Simulation summary

Calculations on Ga3Ir (space group P42/mnm, no. 136) with PBEsol yield a cell parameter a of 6.509 Å, a c lattice constant of 6.608 Å, a density ρ of 9.522 g/cm^3, a mean nearest-neighbour distance of 2.451 Å and a mean interatomic distance between iridium and its 8 nearest neighbouring atoms of 2.516 Å. Experimentally, it has a = 6.465, c = 6.568 Å (powder XRD).
Calculations on GeSi2Sn (space group P-4m2, no. 115) (under +2% of biaxial strain in the (001) plane) with PBEsol yield a cell parameter a of 4.156 Å and a c lattice constant of 5.699 Å.
Calculations on SrCu4As2 (space group R-3m) with PBE yield a cell parameter a of 4.202 Å, a c lattice constant of 23.73 Å, a density ρ of 6.750 g/cm^3, a mean nearest-neighbour distance of 2.562 Å and a separation of the closest pair of atoms of 2.454 Å. As measured, it has a = 4.203, c = 23.452 Å (diffraction).
Calculations on MnFe2Al (space group R-3m) with LDA yield a cell parameter a of 3.924 Å and a c lattice constant of 9.575 Å.
Calculations on SSeW (space group P-6m2, no. 187) with PBE+D3(BJ) yield a cell parameter a of 3.213 Å and a c lattice constant of 24.92 Å.
With PBE, we obtain for AlIn2O4Sc (space group P-3m1, no. 164) a cell parameter a of 3.062 Å and a c lattice constant of 13.26 Å.
Calculations on P substituting for Ge in GeSi7 (space group Cm, no. 8) (1 in 4) with PBE yield a cell parameter a of 14.35 Å, a lattice parameter b of 3.865 Å, a c lattice constant of 6.721 Å, an average distance from the dopant site to its 4 nearest neighbors of 2.358 Å and a relative change in mean atomic volume of -0.968 %.
With PBE, we obtain for Co substituting for Na (5-fold site) in BiNaSeTe (space group P3m1, no. 156) (1 in 8) a cell parameter a of 5.166 Å, a c lattice constant of 13.20 Å, an average distance from the dopant site to its 5 nearest neighbors of 2.701 Å and a relative change in mean atomic volume of -1.886 %.
With PBEsol, we obtain for GaIn3S6 (space group R3, no. 146) a cell parameter a of 6.460 Å and a c lattice constant of 17.33 Å.
Calculations on Cu2O (space group Pn-3m, no. 224) with PBE yield a cell parameter a of 4.322 Å, a density ρ of 5.888 g/cm^3, a mean nearest-neighbour distance of 1.871 Å and a separation of the closest pair of atoms of 1.871 Å. In experiments on it, a = 4.25 Å and the density is 6.1 g/cm³ (Cu2O type, 293 K, X-ray density).
With PBEsol, we obtain for FeSi-type GeRu a cell parameter a of 4.830 Å. When it is measured, a = 4.846 Å (FeSi type, x-ray diffraction).
With PBEsol, we obtain for a (110)-cut slab of SeSn (about 11 Å thick) a cell parameter a of 4.205 Å, a lattice parameter b of 5.947 Å, a mean nearest-neighbour distance of 2.857 Å and a thickness t measured between outermost atomic centres of 8.149 Å.
With PBEsol, we obtain for AsGa2N (space group P-4m2, no. 115) a cell parameter a of 3.596 Å and a c lattice constant of 5.074 Å.
With PBEsol, we obtain for Sn substituting for Ga in wurtzite GaN (space group P63mc, no. 186) (1 in 18) a cell parameter a of 3.210 Å, a c lattice constant of 5.243 Å, an average distance from the dopant site to its 4 nearest neighbors of 2.086 Å and a relative change in mean atomic volume of 2.740 %.
Calculations on As2Cu2Mg3Te (space group P4/mmm, no. 123) with PBEsol yield a cell parameter a of 3.988 Å and a c lattice constant of 9.415 Å.
Calculations on In substituting for Cd in CdZnS2 (space group P-4m2) (25% In) with r²SCAN yield a cell parameter a of 3.977 Å, a c lattice constant of 5.783 Å, an average distance from the dopant site to its 4 nearest neighbors of 2.600 Å and a relative change in mean atomic volume of 2.325 %.
With r²SCAN, we obtain for Cd substituting for Al (next to 4 P) in Al2AsIn2P3 (space group Pmm2, no. 25) (1 in 8) a cell parameter a of 4.085 Å, a lattice parameter b of 8.126 Å, a c lattice constant of 5.755 Å, an average distance from the dopant site to its 4 nearest neighbors of 2.563 Å and a relative change in mean atomic volume of 1.329 %.
With r²SCAN, we obtain for Zn3SSe2 (space group Cmc21) a cell parameter a of 11.81 Å, a lattice parameter b of 6.812 Å, a c lattice constant of 6.455 Å, a density ρ of 4.940 g/cm^3, a mean nearest-neighbour distance of 2.375 Å and a separation of the closest pair of atoms of 2.336 Å.
With PBEsol, we obtain for lacunar spinel GaMo4Se8 a cell parameter a of 10.12 Å. Measurements on it find a = 10.165 Å (65 K, diffraction).
Calculations on Te substituting for As in Al4As3Sb (space group P-43m, no. 215) (1 in 12) with PBEsol yield a cell parameter a of 5.829 Å, an average distance from the dopant site to its 4 nearest neighbors of 2.718 Å and a relative change in mean atomic volume of 1.311 %.
With PBEsol, we obtain for Pb6S3Se2Te (space group C2/m, no. 12) a cell parameter a of 14.16 Å, a lattice parameter b of 4.274 Å, a c lattice constant of 12.14 Å, a density ρ of 8.120 g/cm^3, a mean nearest-neighbour distance of 2.976 Å and a lattice angle β of the conventional cell of 115.2 deg.
With r²SCAN, we obtain for Si (space group P1, no. 1) a cell parameter a of 9.023 Å, a lattice parameter b of 9.008 Å and a c lattice constant of 9.968 Å.
Calculations on Sn substituting for Mo in MoN2W (space group Pmm2, no. 25) (1 in 8) with PBEsol yield a cell parameter a of 2.863 Å, a lattice parameter b of 2.893 Å, a c lattice constant of 4.958 Å, an average distance from the dopant site to its 6 nearest neighbors of 2.337 Å and a relative change in mean atomic volume of 2.478 %.
Calculations on SiO2 (space group C2) with PBE yield a cell parameter a of 7.663 Å, a lattice parameter b of 12.06 Å, a c lattice constant of 4.963 Å and a lattice angle β of the conventional cell of 113.7 deg.
With PBEsol, we obtain for a (311)-cut slab of Rh (about 11 Å thick) a cell parameter a of 2.673 Å, a lattice parameter b of 8.866 Å, a mean nearest-neighbour distance of 2.613 Å and a thickness t measured between outermost atomic centres of 9.970 Å.
Calculations on Co substituting for Ni in NiPd (space group R-3m, no. 166) (6.25% Co) with PBEsol yield a cell parameter a of 2.652 Å, a c lattice constant of 12.52 Å, an average distance from the dopant site to its 12 nearest neighbors of 2.610 Å and a relative change in mean atomic volume of 0.054 %.
Calculations on half-Heusler RuSbTa with r²SCAN yield a cell parameter a of 6.154 Å. As measured, RuSbTa (F-43m) has a = 6.135 Å (experimental value quoted from Evers et al.).
With PBEsol, we obtain for C2GeSi (space group R3m, no. 160) a cell parameter a of 3.155 Å and a c lattice constant of 15.46 Å.
Calculations on Ga6N5P (space group P3m1) with r²SCAN yield a cell parameter a of 3.285 Å and a c lattice constant of 16.29 Å.
Calculations on a (001) film of Co2CuAl (about 8 Å thick (on the ordered crystal's own axes)) with PBEsol yield a cell parameter a of 5.003 Å, a lattice parameter b of 5.003 Å, a mean nearest-neighbour distance of 2.408 Å and a thickness t measured between outermost atomic centres of 6.726 Å.
With PBE, we obtain for CN2Ti3 (space group P-3m1, no. 164) a cell parameter a of 3.025 Å, a c lattice constant of 7.412 Å, a density ρ of 5.192 g/cm^3, a mean nearest-neighbour distance of 2.128 Å and a separation of the closest pair of atoms of 2.123 Å.
Calculations on NSc (space group I4/mmm, no. 139) (under -3% of biaxial strain in the (001) plane) with PBE yield a cell parameter a of 3.094 Å and a c lattice constant of 4.588 Å.